First-principles data

Y6C2NTe3 (C2/m), (010) surface, 5.6 Å film / r2SCAN+SOC / computed band gap 0.0 eV
Cs4BeP2 (R-3m) / HISS+SOC / computed band gap 1.9 eV
CaCO3 (calcium carbonate) (P-1, No. 2), (001) face, 12.5 Å slab / HSE06 / computed band gap 6.2 eV
MnCaSb2 (P4/nmm, No. 129), (100) face, 8.6 Å slab / HSE06 (remark: not the ground state) / computed band gap 0.0 eV
chalcopyrite zinc silicon phosphide (I-42d, No. 122) / HSE06 / computed band gap 2.0 eV; vs expt.: band gap = 2.07 eV (experimental pseudodirect gap quoted from Landolt-Börnstein)
In2Ir3Sc2 (Cm, No. 8) / HSE06 / computed band gap 0.0 eV
AgGaTe2 (P21/c) / HISS / computed band gap 1.7 eV; vs expt.: AgGaTe2 (chalcopyrite, I-42d): band gap = 1.32 eV (direct)
CrTl2FCl3 (Immm, No. 71) / r2SCAN (remark: doubtful: the gap is so narrow that the bands may be crossed or inverted) / computed band gap 0.1 eV
SnAuPd3 (C2/c, No. 15), (001) face, 4.6 Å slab / vdW-DF-cx / computed band gap 0.0 eV
Cd5Se2Te3 (Imm2, No. 44), (100) face, 6.7 Å slab / HSE06 / computed band gap 2.2 eV; vs expt.: bulk CdSe0.4Te0.6 (alloy): band gap = 1.32 eV (minimum of gap versus composition)
Ba2Sr2IrS6 (R32) / HSE06 / computed band gap 0.0 eV
NbYN2O (Pmc21, No. 26) / HISS / computed band gap 3.9 eV
GaNi2La2 (C2/c, No. 15), (010) face, 8.2 Å slab / HSE06 / computed band gap 0.0 eV
CsClF (I4/mmm, No. 139), (110) face, 12.0 Å slab / HISS / computed band gap 5.8 eV
Co4ZrGe6 (I-42m, No. 121), (100) face, 9.2 Å slab / HSE06 / computed band gap 0.0 eV
ZnNi8Ir2 (C2/m, No. 12) / HISS / computed band gap 0.0 eV
MoYO3 (Pnma, No. 62), (001) face, 10.4 Å slab / HSE06 (remark: not the ground state) / computed band gap 1.2 eV
Mn4FePtNi4, (110) film, about 9 Å thick (on the ordered crystal's own axes), with Pd for the outermost Mn / HISS / computed band gap 0.0 eV
Al3CuIr2Hf3 (P-62m, No. 189), (10-10) face, 6.2 Å slab / HSE06 / computed band gap 0.0 eV
ZnTiHfN (Cmcm, No. 63) / HSE06 / computed band gap 0.0 eV
Fe3Al2B2 (Cmmm) / r2SCAN / computed band gap 0.0 eV
Sn5MgTe6 (C2/m, No. 12), (010) face, 19.8 Å slab / HSE06 / computed band gap 0.6 eV
NaKRbSb (P-3m1, No. 164) / HSE06 / computed band gap 0.9 eV
Ru2LaGeSi (I4mm, No. 107), (100) face, 6.3 Å slab / HSE06 / computed band gap 0.0 eV
Pd6Ca2Si (R-3m, No. 166), (0001) face, 15.1 Å slab / HSE06 / computed band gap 0.0 eV
PtBiS (P213), (001) surface, 6.3 Å film / HSEsol+SOC / computed band gap 0.5 eV
MnB4 (manganese tetraboride) (Pnnm, No. 58), (010) face, 16.0 Å slab / mBEEF / computed band gap 0.0 eV
TiSe (Pnma), (110) surface, 6.0 Å film / r2SCAN+SOC / computed band gap 0.0 eV
Au2Nb3Zr3 (R32, No. 155) / LDA / computed band gap 0.0 eV
Ti3Ni (P4/mmm) / SG4 / computed band gap 0.0 eV
WTa3As4 (Cc, No. 9) / r2SCAN / computed band gap 0.0 eV
GdCuOSe (P4/nmm) / HSE06 / computed band gap 2.6 eV